DFT results

formula  space group  theory  result  measured
chalcopyrite MgSiAs2  -  r2SCANh  theoretical min. direct gap 1.95 eV; mass per unit volume 3.61 g cm⁻³; energy relative to competing phases -23 meV atom⁻¹  band gap = 1.83 eV
GaZnAgS3  Cm  HSE06  theoretical min. direct gap 2.03 eV  -
KNbTe2  P63/mmc  HSE06  theoretical min. direct gap 1.07 eV; theoretical Eg^SOC 0.92 eV  -
GdLiOSe  P4/nmm  HSE06  theoretical min. direct gap 3.55 eV; theoretical Eg^SOC 3.41 eV  -
Ge3F8  P21/c  HSE06  theoretical min. direct gap 5.88 eV; theoretical Eg^SOC 5.87 eV  -
Hf6Lu8O23  P1  r²SCAN  theoretical min. direct gap 1.68 eV  -
Mg2SeS  P4/mmm  HSE06  theoretical min. direct gap 3.14 eV; theoretical Eg^SOC 2.95 eV  -
In2LiAsTe2  P-4m2  HSE06  theoretical min. direct gap 1.30 eV; theoretical Eg^SOC 1.08 eV  -
Bi2SeS2  P321  HSE06  theoretical min. direct gap 1.18 eV  -
Ga8SbBr8Cl7  P1  rev-vdW-DF2  theoretical min. direct gap 1.77 eV  -
TaMg2Li3O6  C2/m  r²SCAN  theoretical min. direct gap 5.02 eV  -
Ga3InAs4  P-43m  HSE06+D3  theoretical min. direct gap 1.16 eV; theoretical Eg^SOC 1.04 eV; mass per unit volume 5.55 g cm⁻³; energy relative to competing phases 19 meV atom⁻¹  In0.25Ga0.75As (alloy, F-43m): band gap = 1.18 eV (film, strained on GaAs, optical measurement)